DFT results

CsCl-type CsH in Pm-3m, +0.75% shear strain between [110] and [001]
functional: LDA
m$_e$*: 0.33 mₑ

trigonal AsNbO$_6$Sr in P312
functional: PBE
remark: without LO-TO splitting
maximum zone-center phonon frequency (no LO-TO splitting): 710 cm-1

monoclinic Ga$_3$InN$_6$Sc$_2$ in Pm, +0.75% biaxial strain parallel to (010)
functional: PBEsol
strain energy: 1.549 meV per atom
avg. in-plane stress (+ = tension): 3.275 GPa

rhombohedral InO$_3$V in R3c
functional: PET-OMat-S (machine-learned potential)
atomic volume: 11.9 A^3/atom

cubic barium zirconate, +3% biaxial strain parallel to (001)
functional: RPBE
remark: doubtful
hole eff. mass (directional harmonic avg.): 1.377 mₑ

MoTe$_2$ (molybdenum ditelluride), 2D sheet, strained +6% along both in-plane axes
functional: PW91
electron affinity (EA): 4.55 eV

tetragonal Ge$_3$Si$_2$Sn in I$\bar{4}$m2
functional: SevenNet-l3i5 (machine-learned potential)
atomic volume: 24.2 A^3/atom

triclinic HfMoPt$_8$ in P$\bar{1}$
functional: PBEsol
longest center-to-vertex distance in the Mo coordination polyhedron: 2.805 Å

tetragonal TiAl (titanium aluminide) in P4/nmm
functional: LDA
remark: without LO-TO splitting
maximum zone-center phonon frequency (no LO-TO splitting): 282 cm-1

tetragonal F$_6$K$_2$MnNa in I4/mmm, +2.4% equibiaxial strain in (001), other strain components zero
functional: PBE
net spin moment: 0.40 μB per atom

cubic Br$_3$CsHg in Pm$\bar{3}$m
functional: PBEsol
atomic volume: 34.1 A^3/atom
lab value: volume 38.42 Å³/atom (diffraction)

monoclinic CGe$_4$Si$_4$Sn in Cm, +0.8% biaxial strain parallel to (001)
functional: PET-MAD-S 1.6 (machine-learned potential)
atomic volume: 20.0 A^3/atom